Calculated properties

As2GaIn3Sb2 (No. 115) / GGA-PBEsol (remark: without LO-TO splitting) / ω_max(Γ) 226 cm⁻¹
AgIn (No. 156), +0.8% uniaxial strain along [0001] / GGA-PBE / mean magnitude of the group velocity on the Fermi surface 9.255 10⁵ m/s
cubic O3PbTi / vdW-DF2 / volume 13.2 Å3/atom; vs experiment: O3PbTi (P4mm): volume 12.67 Å³/atom (158 K, diffraction)
CaCd2O4Zn (No. 6), +1.2% shear strain between [010] and [001] / GGA-PBE / energy difference ΔE with respect to the unstrained lattice 0.147 meV per atom / τ_shear 0.242 GPa
Te2Zr (No. 164) / MACE-MPA-0 (machine-learned potential) (remark: doubtful: it includes the strain energy of another functional's geometry) / E_form -0.88 eV/atom; vs experiment: formation enthalpy -1.016 eV/atom (powder, 298.15 K, fluorine combustion calorimetry)
O4SiSn (No. 65), +1% uniaxial strain along [001], other dimensions held / HSE06@PBE / calculated E_gap 3.53 eV
Co2IrRh (No. 156) / vdW-DF-cx (remark: doubtful: it includes the strain energy of another functional's geometry) / E_form 0.06 eV/atom
marcasite-type RuP2 (Pnnm), +1.5% biaxial strain in the (100) plane / GGA-PBEsol / longest Ru–neighbour distance in the first coordination sphere 2.369 Å / strain perpendicular to the (100) plane -0.966 %
AuSi4 (Ccce), at 2.5 GPa / r²SCAN+SOC / DOS at EF 0.384 states/eV per atom
Al3Ga3WO12 (R3), at 6 GPa / GGA-PBEsol / relative change in volume ΔV/V0 -2.561 %
1T-HfSe2, +4.5% shear strain between [11-20] and [0001] / PET-OMat-S+D3(BJ) (machine-learned potential) / lowest ω_opt(Γ) (< 0 if imaginary) 86.49 cm⁻¹
Al2NbO8Ta (No. 8), +1.5% biaxial strain in the (001) plane, other dimensions held / WC (remark: doubtful) / directional harmonic mean hole mass ⟨1/mh*⟩⁻¹ 2.992 m_0
ScBiAl2O6 (P-3m1) / mBJ / electron band mass 1.27 m_0
AuClILi (No. 25) / PBEsol+D3 (remark: doubtful) / directional harmonic mean hole mass ⟨1/mh*⟩⁻¹ 0.464 m_0
SSeZn2 (No. 160), +0.75% uniaxial strain along [1-100] / GGA-PBE / energy difference ΔE with respect to the unstrained lattice 0.235 meV per atom / uniaxial stress (tension positive) 0.612 GPa
B2 CuZr, +1.6% uniaxial strain along [110], other dimensions held / GGA-PBEsol (remark: doubtful) / magnetic moment 0.12 μ_B/atom